GdGaO3 (gadolinium orthogallate) (space group Pm-3m) by TPSSh (remark: doubtful: the result may have an error that comes from the set-up or the analysis) => onset of strong absorption (10 per μm) 4.473 eV, reflectance at 589 nm 13.32 %, refractive index at 589 nm 2.150, refractive index at 193 nm 2.513, extinction coefficient at 193 nm 0.226
sodium aluminum gallium oxide (Na4AlGa3O8) (space group P1), lattice fixed to that of Cu4AlGa3O8 by TASK => theoretical smallest direct gap 5.802 eV
Pt2NiZn (space group Pmmm), no spin by mBEEF => theoretical band gap 0.0 eV
Sr4Al5La (space group P4/mmm) by SOGGA => density of states within about 0.2 eV of the Fermi level 0.606 states/eV per atom
tungsten molybdenum chromium carbide (W2Mo2CrC5) (space group Cm) by PET-OMat-S (machine-learned potential) => volume 10 Å³ per atom
intermetallic Pt3AgAu (space group Cm), R3m site ordering by N12 => density of states within about 0.4 eV of the Fermi level 0.903 states/eV per atom
barium hafnium selenide (BaHfSe3) (space group I4/mcm) by DFT (PBEsol) => volume 27 Å³ per atom
Au2C2N2SeS (space group Pm) by DFT (PBEsol) => mean electron mass 1.21 electron masses
calcium chromium oxide (CaCrO2) (space group P4/mmm) by DFT (r2SCAN) (remark: not the ground state) => volume 12 Å³ per atom
vanadium molybdenum iron arsenide (VMoFe2As4) (space group Pm) by PET-OMat-S (machine-learned potential) => bulk modulus 128 GPa
yttrium lead carbide (Y3PbC) (space group Pm-3m) by DFT (r2SCAN) => density of states within about 0.2 eV of the Fermi level 0.455 states/eV per atom
lanthanum tin bromide (La2SnBr2) (space group R-3m), biaxial ε∥ = -1%, (0001) plane by HSE12 => theoretical band gap 0.6 eV
intermetallic Ti2Nb3Cu5 (space group P4/mmm) by PET-OMat-S (machine-learned potential) => energy of formation 0.0 eV per atom
Ag4CdHgBr8 (space group Amm2) by DFT (PBEsol) => volume 31 Å³ per atom
RuTi3Al4 (space group P4/mmm) by MACE-MPA-0 (machine-learned potential) => bulk modulus 149 GPa
intermetallic Nb3TaMo4 (space group P4/mmm) by MACE-MPA-0 (machine-learned potential) => shear modulus (Hill average) 73.72 GPa, Young's modulus (Hill average) 202.0 GPa, elastic constant C11 470.4 GPa, elastic constant C12 152.6 GPa, elastic constant C13 153.9 GPa, elastic constant C33 472.8 GPa
AgAlS2 (silver aluminum disulfide) (space group P3m1), uniaxially strained by +1% along [11-20] by GLLB-SC => theoretical band gap 3.2 eV [expt.: unstrained AgAlS2 (I-42d): band gap = 3.13 eV (single crystal, room-temperature gap)]
MoIr3Si5 (space group P3m1) by r2SCAN+rVV10 => volume 16 Å³ per atom
α-ThSi2-type lanthanum disilicide by DFT (r2SCAN) => density 4.945 g/cm³, mean distance to the nearest neighbour 2.605 Å, lattice constant a 4.371 Å, lattice constant c 13.72 Å, mean distance from the La site to its 12 nearest neighbours 3.251 Å [expt.: density = 5 g/cm³ (tetragonal, ThSi2 type), a = 4.281, c = 13.75 Å (diffraction)]
intermetallic CuZnGa2 (space group Cmcm) by HISS => theoretical band gap 0.0 eV
barium hafnium oxide (Ba4Hf3O10) (space group I4/mmm), uniaxially strained by -3% along [001] by DFT (r2SCAN) => volume 15 Å³ per atom
HgBrI (space group Cmc21), at 1 GPa by HSE06+D3 => theoretical smallest direct gap 3.074 eV, median energy of the optical transitions 6.639 eV [expt.: HgBrI (alloy, Cmc21) at ambient pressure: band gap = 2.7 eV (approximate absorption edge from UV-vis diffuse reflectance)]
Ba2SnTiO6 (space group Fm-3m) by DFT (PBEsol) => energy of formation -2.8 eV per atom
GaCuSi2O6 (space group R3), biaxial ε∥ = +2%, (0001) plane by BLYP => energy relative to the unstrained cell 10.29 meV/atom, mean in-plane stress, positive in tension 8.213 GPa